compound, space group, system, experiment, method, remark, calculated E_gap [eV]
KBBF (KBe2BO3F2), R32, -, "optical gap 9.7 eV (7 K, lowest)", PBEsol+D3(BJ), -, 5.96
In3GaAlP5, Imm2, strained +1.8% in shear between [100] and [010], -, r2SCAN, -, 1.52
fcc tungsten, -, -, "W (Im-3m): band gap 0 eV (a metal, no gap)", PBEsol, -, 0.00
HfZr3O8, Pmm2, -, -, mBJ, -, 5.12
AlNbO4 (aluminium niobate), Cmmm, ε_biax = +2.4% in the (010) plane, -, r2SCAN, -, 1.98
Al4SbPAs2, Pm, "-3% biaxial strain in the (001) plane, other dimensions held", -, PBEsol, -, 0.18
MgSiN2 (magnesium silicon nitride), P-6m2, -, "MgSiN2 (wurtzite-type superstructure, orthorhombic, Pna21): band gap 5.6 eV (powder, X-ray absorption and emission spectroscopy)", PBE+D3(BJ), -, 0.00
NiWO4 (nickel(II) tungstate), P2/c, spin-unpolarized, "NiWO4 (wolframite, P2/c): band gap 2.97 eV", PBEsol, -, 0.00
MnSnCl6, R3, ε_biax = +1% in the (0001) plane, -, LDA, -, 1.10
AlPb2VO6, Amm2, -, -, PBEsol, -, 0.78
WSSe, P-3m1, -, "WSSe (P3m1): optical gap 1.84 eV (film, 1 layer, photoluminescence band centre)", vdW-DF-cx, -, 0.76
W3MoSe8, P-6m2, in the unit cell of W3MoS8, -, LDA, -, 0.42
LiBe2Ge2, P4/nmm, -, -, PBEsol+D3, -, 0.00
Pb2TiRuO6, I4/m, -0.8% uniaxial strain along [001], -, PBEsol, -, 0.00
cubic BaTiO3, Pm-3m, -4.5% biaxial strain in the (001) plane, "unstrained BaTiO3 (Pm-3m): band gap 3.41 eV (thermal gap from high-temperature equilibrium conductivity (above 600 C), conductivity minimum vs PO2)", GW (G0W0 from PBE), -, 3.11
Pb3TaPO8, R3m, -, -, rev-vdW-DF2, -, 2.81
In4Al2P3Sb3, P3m1, in the unit cell of In4Al2As3Sb3, -, LAK, doubtful: so small a gap may close between the k-points, 0.08
Tl2Ga2SeTe3, Fmm2, -0.75% strain applied along the [100] axis, -, LDA, doubtful: the gap is so narrow that the bands may be crossed or inverted, 0.08
GeSi3O8, C2/m, -, -, GW (G0W0 from PBE), -, 6.41
SrCa3F8, Pm-3m, +3% strain applied along the [111] axis, -, LDA (VWN), -, 6.76
ScFeTa2O8, Imm2, in the unit cell of ScAlTa2O8, -, PBE, -, 0.48
WReS2Se2, Pm, -, -, TPSS, -, 0.00
Al4TeSeS2, P3m1, -, -, r2SCAN+D3(BJ), -, 0.58
SnNb3Ge4, Pmm2, -, -, PBEsol, -, 0.00
ScRuNi2O6, R3, in the unit cell of ScRuFe2O6, -, PBEsol, doubtful: so small a gap may close between the k-points, 0.02
RbInTe2, I4/mcm, -, -, HSE06@PBE, -, 1.73
NbO2 (niobium dioxide), -, isolated sheet, -, r2SCAN, -, 0.00
Ga4PAs3, Pm, at a pressure of 1.5 GPa, "Ga4PAs3 (alloy, F-43m): band gap 1.72 eV (film, photoluminescence)", PBE+D3, -, 0.99
Y3AlN4, R-3m, -, -, HSE06, -, 1.30
Cd2SnGeS4, -, "isolated sheet, in the unit cell of Pb2SnGeS4", -, PBE, -, 0.00
Cs2RbAsBr6, Fm-3m, ε_biax = +1.5% in the (001) plane, -, HSE06@PBE, -, 3.70
rock-salt ScN, Fm-3m, "+3% biaxial strain in the (001) plane, other dimensions held", unstrained ScN (Fm-3m): band gap 0.9 eV, B3LYP, -, 1.41